{"compound": "GaMo2C", "space_group": "R3m", "method": "r2SCAN+SOC", "volume [Å³ per atom]": 13}
{"compound": "Al2GaN3", "space_group": "P-3m1", "system": "external pressure of 12 GPa", "method": "r²SCAN", "calculated band gap [eV]": 3.9, "experiment": "Al2GaN3 (alloy, P63mc): band gap = 4.87 eV (film, optical transmittance and reflectance)"}
{"compound": "Hg3BeS4", "space_group": "I-42m", "system": "+1% equibiaxial strain in (001)", "method": "PET-OMAD-S (machine-learned potential)", "lowest optical phonon at the zone centre (negative if imaginary) [cm⁻¹]": 34.21}
{"compound": "NbTiCAs", "space_group": "P-6m2", "method": "GGA-PBEsol", "bulk modulus [GPa]": 206}
{"compound": "Ir3V", "space_group": "Pm-3m", "system": "external pressure of 9 GPa", "method": "rVV10", "volume [Å³ per atom]": 14, "experiment": "Ir3V (Pm-3m) at ambient pressure: volume = 13.85 Å³/atom (diffraction)"}
{"compound": "GaAgSe2", "space_group": "R-3m", "method": "HSE", "calculated band gap [eV]": 0.8, "experiment": "GaAgSe2 (I-42d): band gap = 1.83 eV"}
{"compound": "Ag3RuSc4", "space_group": "P4/mmm", "method": "DFT-LDA", "density of states within about 0.2 eV of the Fermi level [states/eV per atom]": 0.754}
{"compound": "Ge2N2O", "space_group": "Cmc2_1", "method": "LDA+U", "calculated band gap [eV]": 2.8}
{"compound": "ZnInZr6", "space_group": "Pm-3", "method": "SevenNet-l3i5 (machine-learned potential)", "lowest optical phonon at the zone centre (negative if imaginary) [cm⁻¹]": 66.75}
{"compound": "CuTi2Ge", "space_group": "P4/mmm", "system": "-0.5% equibiaxial strain in (001)", "method": "optPBE-vdW", "volume [Å³ per atom]": 15}
{"compound": "Cu2PbSrAs2", "space_group": "P-3m1", "method": "HSE", "bulk modulus [GPa]": 64}
{"compound": "ZnHg2SeTe2", "space_group": "Imm2", "system": "uniaxially strained by -1.2% along [100]", "method": "r²SCAN", "calculated band gap [eV]": 0.0}